DFT results

## SnSe<sub>2</sub> in Pa-3
MACE-MPA-0 (machine-learned potential) results
remark: doubtful: it includes the strain energy of another functional's geometry
energy relative to the 1T phase: 206.7 meV atom⁻¹

## HfTiSi<sub>2</sub> in Pmc2<sub>1</sub>, -1.5% equibiaxial strain in (001)
CHGNet 0.3.0 (machine-learned potential) results
energy relative to the unstrained structure: 2.798 meV atom⁻¹
half-trace of the in-plane stress tensor (compression negative): -2.030 GPa

## kesterite Cu<sub>2</sub>ZnSnSe<sub>4</sub> in I-4, +3% equibiaxial strain in (100)
DFT-PBEsol results
average volume per atom: 23.2 Å³ per atom
observed: unstrained Cu2ZnSnSe4 (I-42m): volume 22.93 Å³/atom (diffraction)

## Sn2PtS5Se in P3m1
DFT (LDA) results
computed energy gap: 0.41 eV

## Pt1 Se2 Te2 V1 in P2/m, using the WPtSe$_2$Te$_2$ cell parameters
rev-vdW-DF2 results
mean nearest-neighbour distance: 2.599 Å
mean V-site bond distance (CN = 6): 2.604 Å

## Al<sub>4</sub>O<sub>5</sub> in Cmcm
DFT-PBEsol results
volumetric mass density: 3.364 g cm⁻³
mean nearest-neighbour distance: 1.825 Å
unit-cell parameter a: 3.008 Å
unit-cell parameter b: 10.25 Å
c: 12.04 Å
mean Al-site bond distance (CN = 6): 2.090 Å

## W<sub>4</sub>Mo<sub>3</sub>N<sub>7</sub> in P-6m2, P-6m2 chemical order, 21% hetero-pairs
DFT-PBEsol results
computed energy gap: 0.00 eV

## δ-HfN
DFT-PBEsol results
average volume per atom: 11.4 Å³ per atom
observed: volume 11.53 Å³/atom (diffraction)

## IrPdNi2Si4 in Pm
PET-OMat-S (machine-learned potential) results
B<sub>0</sub>: 168 GPa

## trigonal Se, -1.2% equibiaxial strain in (0001)
PBE+D3(BJ) results
out-of-plane strain normal to (0001): 0.666 %

## C15 HfV<sub>2</sub>, -2% equibiaxial strain in (001)
DFT-PBEsol results
electronic density of states near the Fermi level (within about 0.2 eV): 1.988 states/eV per atom
energy relative to the unstrained structure: 1.435 meV atom⁻¹
half-trace of the in-plane stress tensor (compression negative): -1.397 GPa

## PdIr in R-3m, +1.2% equibiaxial strain in (0001)
DFT-r2SCAN results
average volume per atom: 14.8 Å³ per atom